DFT results

Mo2WNb (Cmmm, No. 65)
functional: DFT (PBEsol)
average volume per atom: 15.9 Å³ per atom

Al3NP2 (P3m1, No. 156)
functional: PET-OMat-S (machine-learned potential)
bulk modulus B: 95 GPa

TaMo2CN2 (P-6m2)
functional: DFT-LDA
near-Fermi-level density of states (DOS, window half-width ≈ 0.2 eV): 0.303 states/eV per atom

HfSnSe4 (I-4)
functional: PET-OMAD-S (machine-learned potential)
C44: 12.01 GPa
Poisson's ratio (Hill): 0.259
isotropic aggregate V_P: 2.000 km s⁻¹
polycrystalline shear wave velocity: 1.141 km s⁻¹
Debye temperature derived from elastic moduli: 120.8 K

MoNbTa (P3m1, No. 156)
functional: r2SCAN meta-GGA
product of resistivity and electron mean free path in the ab plane: 6.045 10⁻¹⁶ Ω m²
(ρλ)_c: 6.472 10⁻¹⁶ Ω m²
Poisson's ratio (Hill): 0.371
isotropic aggregate V_P: 4.911 km s⁻¹
polycrystalline shear wave velocity: 2.223 km s⁻¹
Debye temperature derived from elastic moduli: 289.4 K

alpha-BeO
functional: DFT-LDA
calculated minimum direct band gap: 8.070 eV
measured: band gap = 10.5 eV (300 K, average over anisotropy)

Zn4S3O (P-43m, No. 215)
functional: PET-OMAD-S (machine-learned potential)
average volume per atom: 17.1 Å³ per atom

Sc2CdSe4 (I-4, No. 82)
functional: PBE0
calculated minimum direct band gap: 4.061 eV

WRuN (P4/nmm)
functional: DFT (PBEsol)
bulk modulus B: 357 GPa

B3As2Sb (I-4m2, No. 119)
functional: DFT (PBEsol)
C33: 244.6 GPa
C44: 126.7 GPa
Poisson's ratio (Hill): 0.166
calculated Vickers hardness (empirical relation): 16.42 GPa
isotropic aggregate V_P: 6.960 km s⁻¹
polycrystalline shear wave velocity: 4.405 km s⁻¹

zincblende CdTe
functional: rSCAN
remark: doubtful: it includes the strain energy of another functional's geometry
formation energy from the elements: -0.55 eV atom⁻¹
measured: formation enthalpy = -101 kJ/mol (metal solution calorimetry)

NbLiO2 (P63/mmc, No. 194), under biaxial strain of +1.5% in the (0001) plane
functional: DFT (PBEsol)
lattice parameter a: 2.935 Å
cell length c: 10.34 Å
theoretical density: 5.679 g/cm^3
mean nearest-neighbor separation: 2.127 Å
shortest Nb–X distance (X in the first shell): 2.138 Å
longest Nb–X distance (X = first-shell neighbor): 2.138 Å
measured: unstrained NbLiO2 (hexagonal, P63/mmc): a = 2.906, c = 10.447 Å (X-ray powder diffraction)

zincblende BeTe, +1% strain applied along the [111] axis
functional: RPBE+D3
calculated minimum direct band gap: 3.830 eV
measured: unstrained BeTe (F-43m): smallest direct gap = 4.1 eV (298 K)

B2 AlRu (Pm-3m, No. 221), +1.5% [110]/[001] shear strain
functional: PET-OMat-S (machine-learned potential)
lowest zone-center optical phonon frequency (negative if imaginary): 295.0 cm-1

Ti3MgB8 (P6/mmm, No. 191)
functional: PET-OMAD-S (machine-learned potential)
average volume per atom: 8.6 Å³ per atom

CsCl-type PtSc
functional: PET-OMAD-S (machine-learned potential)
bulk modulus B: 137 GPa

rock-salt BaS (Fm-3m)
functional: DFT (PBEsol)
remark: without LO-TO splitting
top zone-centre optical mode: 145 cm-1
measured: highest zone-centre phonon = 150 cm⁻¹ (infrared reflection TO mode)

hcp Cd (P63/mmc)
functional: MACE-MPA-0 (machine-learned potential)
C44: 2.42 GPa
Poisson's ratio (Hill): 0.405
measured: C44 = 20 GPa (hexagonal, single crystal, 298 K, adiabatic), Poisson's ratio = 0.3 (hexagonal, polycrystal)

wurtzite ZnTe (P63mc), at 6 GPa
functional: DFT (PBEsol)
remark: without LO-TO splitting
top zone-centre optical mode: 214 cm-1
measured: ZnTe (zinc blende, F-43m) at ambient pressure: highest zone-centre phonon = 177 cm⁻¹ (single crystal, 300 K, off-resonance Raman)

InB3N4 (P-43m, No. 215), under biaxial strain of +1.5% in the (001) plane
functional: PBEsol+D3
electron effective mass m*: 0.95 m₀

V2CN (P-6m2, No. 187)
functional: r2SCAN meta-GGA
formation energy from the elements: -0.87 eV atom⁻¹

Hf2Ge (I4/mcm, No. 140), at a pressure of 9 GPa
functional: DFT (PBE)
near-Fermi-level density of states (DOS, window half-width ≈ 0.2 eV): 0.374 states/eV per atom

NbNaS2 (P63/mmc, No. 194), -1% strain applied along the [0001] axis
functional: PET-OMat-S+D3(BJ) (machine-learned potential)
κ_l,avg (300 K): 14.16 W/mK
phonon thermal conductivity perpendicular to the c-axis at 300 K: 17.63 W/mK
phonon thermal conductivity along the c-axis at 300 K: 7.236 W/mK
κ_l,avg (300 K, no isotope scattering): 14.24 W/mK

SiC (P3m1), +0.75% biaxial strain in the (0001) plane
functional: DFT (PBEsol)
bulk modulus B: 196 GPa
measured: unstrained SiC (zinc-blende (B3, 3C), F-43m): bulk modulus = 221 GPa (powder, 300 K, in situ synchrotron XRD)